Computed values

We ran PBEsol on cesium hexafluoroosmate(V) (R-3m, #166) (uniaxially strained by -0.5% along [1-100]) (remark: doubtful) and found that its mean electron effective mass is 4.87 electron masses.
We ran RS-DDH on Ag2TiCl6 (R-3) and found that its calculated smallest direct gap is 3.010 eV.
When SiP (C2/m) is calculated with GW (G₀W₀@HSE06), the calculated smallest direct gap is 1.924 eV. When SiP (Cmc21) is measured, the band gap is 1.71 eV.
We ran OFR2 on Hg2Sn2S3Te (Cm, #8) and found that its volume is 25.0 Å³ per atom.
We ran PBE0 on LiCd2InSe4 (I-42m, #121) (+3% biaxial strain parallel to (001)) and found that its calculated band gap is 2.57 eV.
We ran SCAN+rVV10 on In5SbSe9 (P31m, #157) and found that its calculated smallest direct gap is 1.167 eV.
We ran rev-vdW-DF2 on WSn2S4Se2 (P-6m2, #187) and found that its formation energy is -0.29 eV per atom.
We ran HSE06 on HgGa2SSe3 (P1, #1) and found that its mean electron effective mass is 0.16 electron masses.
When cubic double perovskite Ba2UZnO6 (under biaxial strain of +4.5% in the (001) plane, other dimensions fixed) is calculated with PBEsol+SOC, the energy relative to the unstrained cell is 40.31 meV/atom and the mean in-plane stress, positive in tension is 8.367 GPa.
When SrLaPt2P2 (P-3m1, #164) (+1% biaxial strain parallel to (0001)) is calculated with r2SCAN, the strain normal to the (0001) plane is -0.704 %.
We ran PBEsol on ZrTaV4 (Cm, #8) and found that its volume is 15.2 Å³ per atom.
When Sc2CuIn3 (P3m1, #156) is calculated with PBEsol, the volume is 20.7 Å³ per atom.
We ran GW (G₀W₀@PBEsol) on titanium carbide (P-6m2, #187) and found that its calculated band gap is 0.00 eV.
We ran PBEsol on lanthanum oxide (Pnma, #62) and found that its hole mass (harmonic mean over directions) is 2.470 m_e.
We ran PET-OMAD-S (machine-learned potential) on Ag5Cd4 (I4/mmm) and found that its bulk modulus is 100 GPa.
We ran PET-OMat-S (machine-learned potential) on PdFe2CoNi (P4mm, #99) and found that its shear modulus (Hill average) is 53.18 GPa, its Young's modulus (Hill average) is 144.0 GPa, its elastic constant C11 is 206.2 GPa, its elastic constant C12 is 121.6 GPa, its elastic constant C13 is 157.9 GPa and its elastic constant C33 is 194.3 GPa.
We ran r2SCAN on YRu2Cd3 (P6/mmm, #191) (external pressure of 10 GPa) and found that its volume is 18.5 Å³ per atom.
When Sc3InAlN5 (R3m) (at 2 GPa) is calculated with rev-vdW-DF2, the mean electron effective mass is 0.47 electron masses.
We ran PET-OMat-S (machine-learned potential) on Ta8Re (I4/mmm, #139) and found that its bulk modulus is 202 GPa.
When Ni3PdPt4Pb4 (Cm, #8) is calculated with SOGGA, the density of states within about 0.4 eV of the Fermi level is 0.802 states/eV per atom.
When ZrP2O6H2 (P-3m1) (+1.6% biaxial strain in the (0001) plane) is calculated with PET-OMat-S+D3(BJ) (machine-learned potential), the energy relative to the unstrained cell is 4.083 meV/atom and the mean in-plane stress, positive in tension is 2.855 GPa.
We ran HSE06 on Hf2MoSiC4 (P3m1, #156) (P3m1 ordered phase, 20% dissimilar pairs) (remark: doubtful: it includes the strain energy of another functional's geometry) and found that its energy relative to the P3m1 order with 40% unlike pairs is 15.74 meV/atom.
When BePb3S4 (R-3m, #166) is calculated with PET-OMAD-S (machine-learned potential), the elastic constant C11 is 38.72 GPa, the elastic constant C12 is 91.92 GPa, the elastic constant C13 is 50.75 GPa, the elastic constant C33 is 127.9 GPa and the elastic constant C44 is 37.85 GPa.
When CoCuAl6 (P-6m2, #187) is calculated with EAM (force field), the volume is 16.6 Å³ per atom.